Compound	Symmetry	System	Functional	Cell volume per atom [Å³ per atom]	measured
TiF₄ (titanium tetrafluoride)	No. 1	-	r²SCAN+U+rVV10	13.6	-
SrSi₄O₉	No. 4	-	r2SCAN	14.0	-
BiLa₂O₂	No. 67	-	r2SCAN	23.6	-
SrRuO₃ (SRO)	No. 62	NM calculation	r2SCAN	12.5	SrRuO3 (Pnma): volume = 12.08 Å³/atom (diffraction)
VLiRb₂Se₄	No. 70	-	r²SCAN+rVV10	30.1	-
SrCa3O4	Pm-3m	-	HSEsol	14.3	-
InCd₃Mg₈Te₁₂	No. 1	-	HSEsol	33.7	-
Mg₃Lu₂O₆	No. 12	-	r2SCAN	11.8	-
ZrCaSiS₂	No. 129	-	r2SCAN	19.5	-
MgLu₂O₄	No. 227	-	r2SCAN	13.5	-
Pb2TeI2	R-3m	-	rev-vdW-DF2	39.4	-
GaInBi₂Ba₄O₁₂	No. 148	-	r2SCAN	14.5	-